Simulation summary

Calculations on trigonal TaSi5C5Sn (space group P3) (uniaxially strained by +1.5% along [11-20]) with PET-OMat-S (machine-learned potential) yield a strain energy per atom of 2.112 meV/atom and a uniaxial stress σ (positive in tension) of 3.474 GPa.

When Nb2O5 (P2/m) is measured, the band gap is 3.1 eV (monoclinic, powder, diffuse reflectance spectroscopy). Calculations on monoclinic Nb2O5 (space group P2/m) with PBE0@PBE yield a theoretical band gap Eg of 4.2 eV.

In the lab, unstrained InGaO3 (P63/mmc) shows a volume of 11.42 Å³/atom (diffraction). Calculations on rhombohedral InGaO3 (space group R-3) (uniaxially strained by +1.6% along [0001]) with PBEsol yield an average volume per atom of 11 Å³ per atom.

With PET-OMat-S (machine-learned potential), we obtain for tetragonal ZrTi3O8 (space group P-4m2) (uniaxially strained by -1.5% along [110]) a strain energy per atom of 1.255 meV/atom and a uniaxial stress σ (positive in tension) of -2.139 GPa.

Calculations on hexagonal SiC (space group P63/mmc) (under an applied pressure of 8 GPa) with LDA yield a lowest zone-center optical phonon frequency (negative if imaginary) of 10.60 cm⁻¹.

Calculations on trigonal InAlP2 (space group P3m1) with GFN1-xTB (tight binding) yield a bulk modulus B of 69 GPa.

Calculations on HfO2 (space group P42/nmc) with PET-OMat-S (machine-learned potential) yield a lowest zone-center optical phonon frequency (negative if imaginary) of 54.95 cm⁻¹.

With SCAN, we obtain for orthorhombic Zr2CN (space group Pmmn) (remark: doubtful: it includes the strain energy of another functional's geometry) an energy difference ΔE with respect to the Pm ordered configuration of 3.209 meV/atom.